Calculated properties

DFT-PBE gives orthorhombic PdSi a unit-cell edge length a of 5.617 angstrom, a lattice constant b of 3.460 angstrom and a c lattice constant of 6.194 angstrom. In experiments on it, a = 5.617, b = 3.391, c = 6.153 Å (diffraction, on the paper's own axes).
DFT-PBE predicts that W2MoN3 [P3m1, no. 156] has a unit-cell edge length a of 2.930 angstrom and a c lattice constant of 19.13 angstrom.
PBE+D3 gives a two-dimensional crystal of GeP [C2/m, no. 12] (1 layer) an electron effective mass of 0.26 m_e.
PBE+D3(BJ) predicts that a sheet of BiAsSeTe2 [R3m] (1 layer) has an electron affinity of 4.33 eV.
DFT-PBE gives Au3In2Bi [C2/m, no. 12] a unit-cell edge length a of 9.018 angstrom, a lattice constant b of 5.388 angstrom, a c lattice constant of 5.917 angstrom, a D_calc of 12.06 g cm⁻³, an avg. NN distance rNN of 2.943 angstrom and an angle between the a and c axes of the conventional cell of 99.51 °.
DFT-r2SCAN predicts that a two-dimensional crystal of GeSb2Te4 [R3m, no. 160] (1 layer) has a theoretical Eg of 0.51 eV.
DFT-PBE gives the (001) facet of cristobalite-type GeO2 [P41212, no. 92] (5.5 Å film) an avg. NN distance rNN of 1.714 angstrom, a slab thickness between the outermost nuclei of 5.242 angstrom and a shortest interatomic distance d_min of 1.640 angstrom.
DFT-PBE predicts that CsHfBr3 [P63/mmc] (remark: doubtful: it includes the strain energy of another functional's geometry) has an enthalpy of formation of -1.39 eV atom⁻¹.
DFT-PBEsol gives the (101) facet of ZrGeSb [P4/nmm, no. 129] (10.4 Å film) an E_surf of 1.36 J/m².
DFT-PBEsol predicts that the (0001) facet of dhcp Co (9.9 Å film) has an avg. NN distance rNN of 2.400 angstrom, a slab thickness between the outermost nuclei of 7.851 angstrom and a shortest interatomic distance d_min of 2.388 angstrom.
vdW-DF2 predicts that a two-dimensional crystal of Ni3Cl5Br [Cm, no. 8] (1 layer) (remark: doubtful) has a valence band maximum below the vacuum level of 6.66 eV.
DFT-PBEsol predicts that MgCdZn2Te4 [Cm, no. 8] has an enthalpy of formation of -0.49 eV atom⁻¹.
DFT (LDA) predicts that the (111) surface of Au3Li [Pm-3m] (4.6 Å film) (remark: doubtful) has a density of states N(E) averaged over approximately EF ± 0.2 eV of 0.259 states/eV per atom.
DFT-PBEsol gives the (110) surface of LaSO [Cmce] (5.4 Å film) a theoretical Eg of 2.11 eV. In the lab, bulk LaSO (Cmce) shows a band gap of 2.56 eV (powder, diffuse reflectance).
DFT-r2SCAN predicts that a (001) thin film of Ta3GeSi5 (about 13 Å thick ({0001} on the underlying hexagonal axes)) has an E_vac − EF of 4.27 eV.
DFT-r2SCAN gives a neutral missing N atom (VN) (site 1 of 4) in ScAl5N6 [R3, no. 146] (24-atom cell, from the pure elements) a defect formation energy of 6.49 eV.
r2SCAN+D3(BJ) gives Sn3SiSSe7 [P1, no. 1] (remark: doubtful: it includes the strain energy of another functional's geometry) an enthalpy of formation of -0.43 eV atom⁻¹.
DFT-PBE gives the (100) facet of Pd2GeSi [Pmn21, no. 31] (5.2 Å film) an avg. NN distance rNN of 2.439 angstrom, a slab thickness between the outermost nuclei of 3.356 angstrom and a shortest interatomic distance d_min of 2.392 angstrom.
DFT-r2SCAN predicts that Sc substituting for Ta in TaMoCo6 [P4/mmm] (1 in 4) (remark: doubtful: it includes the strain energy of another functional's geometry) has a substitution energy of 0.32 eV.
PET-MAD-S 1.6+D3(BJ) (machine-learned potential) gives Sc5In3N8 [Cmm2, no. 35] a volume of 11.7 Å3/atom.
DFT-PBEsol gives Si3Ge5 [P-43m, no. 215] a volume of 21.6 Å3/atom.
DFT-PBEsol predicts that a Rb-for-Ba substitution (RbBa) in BaSrNiWO6 [F-43m, no. 216] (1 in 4) has a cell spin magnetic moment of 6.997 μB and a max. atomic spin moment ms of 1.397 μB.
PBEsol+D3(BJ) gives the (100) facet of Ag2GeS3 [Cmc21, no. 36] (11.7 Å film) (remark: doubtful: it includes the strain energy of another functional's geometry) an E_surf of 0.45 J/m².
DFT-PBEsol gives a neutral missing N atom (VN) (site 1 of 2) in TaNbN [P31m, no. 157] (27-atom cell, from the pure elements) a defect formation energy of 3.73 eV.
DFT-PBE gives the (110) facet of Hf2TaNbC4 [P4/mmm, no. 123] (4.6 Å film) an E_surf of 1.74 J/m².
DFT-r2SCAN gives Na2TaNbO6 [R3, no. 146] a volume of 11.9 Å3/atom.
DFT-r2SCAN gives a (0001) thin film of Ag (about 10 Å thick, with Al for the outermost Ag) an E_vac − EF of 4.18 eV.
PET-OMat-S (machine-learned potential) predicts that the (11-20) facet of HfNbCN [R3m, no. 160] (9.6 Å film) has an E_surf of 2.64 J/m².
r2SCAN+rVV10 predicts that Br substituting for S (site 3 of 4) in Sn2S2SeTe [P3m1] (1 in 12) has a density of states N(E) averaged over approximately EF ± 0.4 eV of 0.230 states/eV per atom.
LDA+U gives a two-dimensional crystal of MnS2 [P-1, no. 2] (1 layer) an electron affinity of 5.41 eV.
PBE+D3(BJ) predicts that Hf2VSe6 [C2/m, no. 12] has an enthalpy of formation of -1.07 eV atom⁻¹.
GLLB-SC predicts that CaZnF4 [Cmmm, no. 65] has a theoretical minimum direct band gap of 9.068 eV.